1. NiMnB2O6 (space group #148): DFT-r2SCAN cell volume per atom 8.5 Å³/atom
2. Cu2SrSb2 (space group #129): r²SCAN+rVV10 cell volume per atom 22.1 Å³/atom
3. Ni2Li5F12 (space group #5): r²SCAN+U cell volume per atom 9.4 Å³/atom
4. ZrRb2F6 (space group #225): r²SCAN0 cell volume per atom 19.0 Å³/atom; vs measured: ZrRb2F6 (P-3m1): volume 17.60 Å³/atom (diffraction)
5. MnPdF6 (space group P312): r²SCAN+U cell volume per atom 12.3 Å³/atom
6. NbNaN2 (space group #194): r²SCAN+rVV10 cell volume per atom 11.9 Å³/atom
7. CdMgTe2 (space group #122): r²SCAN+rVV10 cell volume per atom 34.0 Å³/atom
8. In2CdZr4 (space group #65): DFT-r2SCAN cell volume per atom 22.0 Å³/atom
9. OsGe2 (space group C2/m): DFT-r2SCAN cell volume per atom 15.7 Å³/atom
10. γ-Rh2SrAs2: DFT-PBE cell volume per atom 20.2 Å³/atom
11. V2Cs7F11 (space group #139): r²SCAN+U cell volume per atom 21.6 Å³/atom
12. La2OC2N4 (space group #15): DFT-r2SCAN cell volume per atom 14.0 Å³/atom; vs measured: volume 13.86 Å³/atom (diffraction)
13. Co4NaS4 (space group #87): DFT-PBE cell volume per atom 15.6 Å³/atom
14. Cs3SbS4 (space group Cmc21): r²SCAN+rVV10 cell volume per atom 36.4 Å³/atom; vs measured: Cs3SbS4 (Pnma): volume 36.21 Å³/atom (298 K, diffraction)
15. KFeO2 (space group Ima2): DFT-r2SCAN cell volume per atom 15.8 Å³/atom; vs measured: KFeO2 (Pbca): volume 15.55 Å³/atom (diffraction)
16. Cu2TlS2 (space group #139), nonmagnetic calculation: DFT-r2SCAN cell volume per atom 19.2 Å³/atom; vs measured: Cu2TlS2 (I4/mmm): volume 19.09 Å³/atom (diffraction)